Computed values

| Compound | Space group | Case | Theory | Remark | Result | measured |
|---|---|---|---|---|---|---|
| tetragonal ordered TiTa₀.₅Nb₀.₅Ru₂ | No. 123 | - | PW91 | doubtful | N(E) within ~0.2 eV of E_F 0.888 states/eV per atom | - |
| ordered VS₁.₅Se₀.₅ | - | isolated sheet, under an in-plane biaxial strain of +2% | PBEsol | doubtful | vacuum work function 5.73 eV | - |
| monoclinic VTaO₅ | No. 11 | under 5 GPa | TPSS | - | calculated energy band gap 1.65 eV | - |
| monoclinic ordered MoS₀.₂₅Se₁.₇₅ | No. 6 | +3% biaxial strain parallel to (001), zero out-of-plane strain | r2SCAN+D3(BJ) | - | electron effective mass m* 0.63 m₀ | - |
| hexagonal close-packed iridium | - | - | PBEsol | - | N(E) within ~0.2 eV of E_F 1.154 states/eV per atom; G_Hill 159.7 GPa; VRH Young's modulus 421.1 GPa; energy relative to the face-centred cubic (fcc) structure 77.68 meV per atom | Ir (Fm-3m): shear modulus = 209 GPa (polycrystal, 298 K); Ir (fcc, Fm-3m): Young's modulus = 527 GPa (293 K, dynamic) |
| rhombohedral ordered ZnSn₀.₅Ge₀.₅O₃ | No. 146 | - | HSE06@PBE | doubtful: the step to a band edge, which was taken from another method's bands, may not hold here | calculated energy band gap 2.88 eV | - |
| rhombohedral IrCo₃Si₄ | No. 146 | - | r2SCAN | doubtful: it includes the strain energy of another functional's geometry | ΔE_f -0.51 eV per atom | - |
| monoclinic SnGeSiSe₆ | No. 3 | (100)-plane biaxial strain: -0.8% | PBEsol | - | electron effective mass m* 0.08 m₀ | - |
| rock-salt silver monobromide | No. 225 | starting from the halite prototype | r2SCAN | - | volume per atom 24.2 Å3/atom | volume = 24.07 Å³/atom (diffraction) |
| In3GaAl2Sb6 | P-4m2 | -2% biaxial strain in the (001) plane | PBEsol | - | mean in-plane normal stress in the tension-positive convention -1.470 GPa | - |
| anatase titanium(IV) oxide | No. 141 | (100)-plane biaxial strain: +1.5% | HSE06 | - | calculated energy band gap 3.68 eV | unstrained TiO2 (anatase, I41/amd): band gap = 3.2 eV |
| tetragonal Sn₂GeC | No. 115 | - | PBE+D3 | - | N(E) within ~0.2 eV of E_F 0.188 states/eV per atom; mean Fermi speed 3.733 10⁵ m/s | - |
| monoclinic NbTaS₅ | No. 8 | - | PBE | - | calculated energy band gap 0.60 eV | - |
| cubic InTi₃N | No. 221 | uniaxially strained by +2.25% along [110], zero transverse strain | SevenNet-0+D3(BJ) (machine-learned potential) | - | lowest zone-center optical phonon frequency (negative if imaginary) 142.0 cm⁻¹ | - |
| monoclinic W₃CrRb₂O₁₂ | No. 12 | - | PBE+U | - | a 12.45 Å; unit-cell parameter b 7.357 Å; c-axis lattice parameter 7.260 Å; angle between the a and c axes of the conventional cell 124.1 deg | - |
| monoclinic ordered Sn₀.₇₅Ge₀.₂₅O₂ | No. 12 | - | rigid-ion Morse (force field) | - | volume per atom 11.3 Å3/atom | - |